1. Ca2PdCu (Fm-3m): PBEsol atomic volume 21.1 Å³/atom
2. Mo4TaW (Cmmm): PBEsol atomic volume 15.7 Å³/atom
3. RhAgRb2F6 (Fm-3m): PET-MAD-S 1.6 (machine-learned potential) atomic volume 16.5 Å³/atom
4. ordered Mg0.5Hg0.5S (Cm): MACE-MPA-0 (machine-learned potential) atomic volume 25.1 Å³/atom
5. CsLiSe (P42/mmc): PBEsol atomic volume 37.4 Å³/atom
6. AuLa2LiO2Te2 (P-4m2): HSE06 atomic volume 21.6 Å³/atom
7. Pb3Ge4S3Se4 (R3m): BEEF-vdW atomic volume 26.3 Å³/atom
8. CoRuVSi3 (R3m): r2SCAN atomic volume 14.0 Å³/atom
9. VWIrAu (Pmmm): vdW-DF-cx atomic volume 14.8 Å³/atom
10. Li3Ta2NbO9 (Cmmm): PBEsol atomic volume 12.1 Å³/atom
11. Sn3NiBa (I4mm), -1% (001) biaxial strain: vdW-DF-cx atomic volume 24.7 Å³/atom
12. ordered Cd0.6Zn0.4S (I-4m2): PBEsol atomic volume 22.4 Å³/atom
13. ordered Mg0.25Zn0.75O (P-43m): GAM atomic volume 12.7 Å³/atom
14. Ag2Te2Se (C2/m): optB88-vdW atomic volume 27.7 Å³/atom
15. CdLiKTe2 (I-4m2): WC atomic volume 30.2 Å³/atom
16. SbSeI (P3m1): rev-vdW-DF2 atomic volume 32.7 Å³/atom [experiment: SbSeI (Pnma): volume = 31.15 Å³/atom (diffraction)]